First-principles data

With MACE-MPA-0 (machine-learned potential), we obtain for Co1 Pd2 Pt1 Si4 (Pm) (ε_[010] = +2%, uniaxial) an E_strained − E_unstrained of 1.432 meV/atom and an axial stress under uniaxial loading (tensile positive) of 1.630 GPa.
Calculations on Cd1 Cu3 O8 Si1 Sn1 (R3m) (-3% (0001) biaxial strain) with r²SCAN yield a max. atomic spin moment ms of 0.670 μ_B.
With CHGNet 0.3.0 (machine-learned potential), we obtain for Al1 As2 In3 P2 (Cm) (+4.5% (100) biaxial strain) an E_strained − E_unstrained of 15.10 meV/atom and a direction-averaged in-plane stress σip (positive for tension) of 2.171 GPa.
Calculations on Al1 As3 In3 Sb1 (P3m1) with PBE+D3 yield an incompressibility of 51 GPa.
With GGA-PBE, we obtain for Pd1 Ru1 Sc1 (Imma) a mean density of states in a window of roughly ±0.2 eV centred on EF of 0.769 states/eV per atom.
With GGA-PBE, we obtain for hexagonal BaTiS3 (P63/mmc) (-1% uniaxial strain along [1-100]) a volume of 23 Å3/atom. Experiment gives unstrained BaTiS3 (P63/mmc) a volume of 22.92 Å³/atom (diffraction).
With GGA-PBEsol, we obtain for Al1 In1 O3 (R3c) (+1.5% (0001) biaxial strain) an a of 5.228 Å, a unit-cell parameter c of 13.19 Å, a D_calc of 6.056 g/cm^3, an average nearest-neighbor distance of 1.951 Å, a minimum distance from O to its nearest neighbors of 1.909 Å and a distance from oxygen to the furthest atom in its first coordination sphere of 2.299 Å.
With PBE0@PBE, we obtain for A-type Y2O3 (P-3m1) a computed E_gap of 6.8 eV. In the lab, Y2O3 (Ia-3) shows a band gap of 5.5 eV.
Calculations on FeTa2O6 (P42/mnm) (spins ferromagnetic) with GGA-PBEsol yield a volume of 11 Å3/atom. In the lab, FeTa2O6 (P42/mnm) shows a volume of 11.52 Å³/atom (diffraction).
With GGA-PBEsol, we obtain for C2 Nb1 Ta1 (P-6) (using the TaNbN2 cell parameters) a mean density of states in a window of roughly ±0.4 eV centred on EF of 0.572 states/eV per atom.
With PW91, we obtain for In1 Li1 Te2 (P3m1) (+1.5% (0001) biaxial strain) (remark: without LO-TO splitting) an ω_max(Γ) of 317 cm⁻¹.
With GGA-PBEsol, we obtain for Ge1 Pb1 Si14 (P-42m) (+2% (100) biaxial strain) a unit-cell parameter c of 11.28 Å, a D_calc of 3.234 g/cm^3, an average nearest-neighbor distance of 2.397 Å, a minimum distance from Ge to its nearest neighbors of 2.403 Å, a distance from germanium to the furthest atom in its first coordination sphere of 2.403 Å and an out-of-plane strain ε⊥ for the (100) orientation of -1.703 %.
With GGA-PBEsol, we obtain for NiAs-type MoN (P63/mmc) (+1.5% uniaxial strain along [1-100]) an average lateral strain of -0.369 %.
With r²SCAN, we obtain for C1 Si1 (I-4m2) (-1% (001) biaxial strain) a volume of 11 Å3/atom. Experimentally, unstrained C1 Si1 (R3m) has a volume of 10.36 Å³/atom (diffraction).
Calculations on m-HfO2 (ε_[010] = +1.5%, uniaxial) with GGA-PBE yield a distance from oxygen to the furthest atom in its first coordination sphere of 2.268 Å and an average lateral strain of -0.583 %.
Calculations on W (Im-3m) with r²SCAN yield a mean density of states in a window of roughly ±0.2 eV centred on EF of 0.390 states/eV per atom and an avg. Fermi velocity vF of 8.567 10⁵ m/s.